Simulation summary

Formula, Symmetry, System, Theory, Theoretical band gap [eV], measured
Ga2AlN3, Cm, -0.75% biaxial strain in the (001) plane, PBEsol, 2.58, "Ga2AlN3 (alloy, P63mc): band gap = 4.09 eV (film, photoluminescence peak)"
SrAg2Si2, I4/mmm, -1% biaxial strain in the (001) plane, PBEsol, 0.00, -